r2SCAN run on Zr2VCo3 intermetallic (space group No. 194), (10-10) face, d_slab = 8.7 Å finished: average nearest-neighbour interatomic distance = 2.476 Å, vertical distance between the film's topmost and bottommost nuclei = 7.299 Å, min. internuclear distance = 2.297 Å
r2SCAN run on Co3Pd intermetallic (space group No. 221), (111) face, d_slab = 6.2 Å finished: N(E) within ~0.2 eV of E_F = 0.898 states/eV per atom, spin polarization P close to the Fermi level = -70.60 %, largest local spin magnetic moment μ_spin = 2.056 Bohr magnetons
HSE06 run on calcium manganese fluoride (CaMnF6) (space group No. 12), (010) face, d_slab = 8.6 Å finished: average nearest-neighbour interatomic distance = 1.849 Å, vertical distance between the film's topmost and bottommost nuclei = 8.242 Å, min. internuclear distance = 1.731 Å
SCAN+rVV10 run on Sb2AsS2 (space group No. 12), 2D slab, 1 layer thick finished: conduction band minimum below the vacuum level = 3.51 eV
PBEsol run on SrNi2Ga2, (101) film, about 12 Å thick (on the ordered crystal's own axes), with Si for the outermost Ga finished: N(E) within ~0.2 eV of E_F = 0.515 states/eV per atom
PBEsol run on Cs4SSe (space group No. 166), neutral S vacancy (V(S)), 24 atoms per supercell finished: calculated max. energy gap near E_F = 1.345 eV
r2SCAN+rVV10 run on SnTiO3 (space group P-1) finished: calculated max. energy gap near E_F = 1.228 eV, calculated E_gap (HOMO-LUMO) = 1.228 eV; vs experiment: SnTiO3 (R-3): band gap 1.82 eV (powder, diffuse reflectance)
PBEsol run on nickel gallium silicide (Ni2GaSi) (space group No. 123), (110) face, d_slab = 5.9 Å finished: work function = 4.86 eV
HSE06 run on thallium gold iodide (TlAuI6) (space group No. 12) finished: V/N = 47.6 Å3/atom
HSE06 run on Ca2Ir3ZnGa4 intermetallic (space group No. 115), neutral Ga-on-Ir antisite (Ga(Ir)) (4-fold site), 30-atom supercell, referenced to the pure elements (remark: doubtful: it includes the strain energy of another functional's geometry) finished: formation energy = 0.44 eV
HSE06 run on SnCdGePAs (space group No. 1), S substitutional on As (S(As)), 1/7 substitution finished: ΔE_sub = -0.15 eV
LDA run on Y8As3Te4Se (space group No. 166), neutral Te vacancy (V(Te)) (site 2 of 2), 32-atom supercell, referenced to the pure elements (remark: doubtful: it includes the strain energy of another functional's geometry) finished: formation energy = 4.13 eV
PET-MAD-S 1.6 (machine-learned potential) run on francium potassium arsenide (FrK2As) (space group No. 225) (remark: without LO-TO splitting) finished: highest-frequency Γ mode without LO–TO splitting = 114 cm-1
r2SCAN+D3(BJ)+SOC run on platinum selenide (PtSe4) (space group No. 14), 2D slab, number of layers: 2 finished: calculated energy gap = 0.00 eV
rev-vdW-DF2 run on alpha-titanous chloride finished: V/N = 22.3 Å3/atom; vs experiment: volume 24.04 Å³/atom (diffraction)
PBEsol run on TaPd14Cu intermetallic (space group No. 123), neutral Pd vacancy (V(Pd)) (site 3 of 5), 32-atom supercell, referenced to the pure elements finished: formation energy = 1.71 eV
MS-PBEl run on TiMnSb (space group P4/nmm), (100) surface, 10.2 Å film (remark: doubtful: it includes the strain energy of another functional's geometry) finished: surface energy σ = 1.46 J/m2
PBEsol run on SrGeN2 (space group I-42d) finished: enthalpy of formation = -0.66 eV per atom
r2SCAN+D3(BJ) run on Bi2Sb2STe5, 2D slab finished: conduction band minimum below the vacuum level = 4.42 eV
PBEsol run on zinc indium fluoride (ZnInF6) (space group No. 148), (11-20) face, d_slab = 7.9 Å finished: work function = 9.90 eV
r2SCAN run on Si8Ge5Sn3 (space group No. 156), Mn substitutional on Si (Mn(Si)) (site 5 of 8), 1/24 substitution finished: unit-cell parameter a = 4.042 Å, unit cell dimension c = 26.60 Å, average bond length at the dopant site (4 nearest neighbors) = 2.469 Å, relative change in mean atomic volume = 0.350 %
PBEsol run on AlCo3WTi2Ge2 (space group No. 6) finished: magnetic moment per atom = 0.05 μ_B/atom
r2SCAN+rVV10 run on InAl5 intermetallic (space group No. 123), (110) face, d_slab = 8.3 Å finished: surface energy σ = 0.94 J/m2
PBEsol run on niobium tungsten cobalt germanide (NbW3Co4Ge4) (space group No. 6) finished: enthalpy of formation = -0.20 eV per atom
r2SCAN+D4 run on Al2Ga2P3Sb (space group No. 38), neutral Ga vacancy (V(Ga)) (next to 2 P and 2 Sb), 32-atom supercell, referenced to the pure elements (remark: doubtful: it includes the strain energy of another functional's geometry) finished: formation energy = 2.44 eV
MS-PBEl run on HCrO2 (space group No. 9), neutral H self-interstitial (H(i)), 32 atoms per supercell (remark: doubtful) finished: total spin magnetic moment of the cell = 0.421 Bohr magnetons, largest local spin magnetic moment μ_spin = 3.109 Bohr magnetons
EV93 run on sodium aluminum selenide (NaAlSe2) (space group No. 122) finished: directionally averaged hole effective mass (harmonic mean) = 0.701 m_0
HSE06 run on magnesium scandium tantalum oxide (MgScTaO5) (space group No. 38) finished: calculated max. energy gap near E_F = 5.412 eV, calculated E_gap (HOMO-LUMO) = 5.412 eV
r2SCAN run on strontium yttrate (SrY2O4) (space group No. 227) finished: enthalpy of formation = -3.66 eV per atom
GW (G₀W₀@PBEsol) run on yttrium gallium copper oxide (YGaCu2O4) (space group No. 44) finished: calculated energy gap = 2.31 eV
r2SCAN run on Ti3C2Si (space group No. 194), Pb substitutional on Si (Pb(Si)), 1/8 substitution finished: N(E) within ~0.4 eV of E_F = 0.304 states/eV per atom
r2SCAN run on IrCs2FCl5 (space group No. 107), (100) face, d_slab = 3.6 Å finished: valence band maximum below the vacuum level = 5.90 eV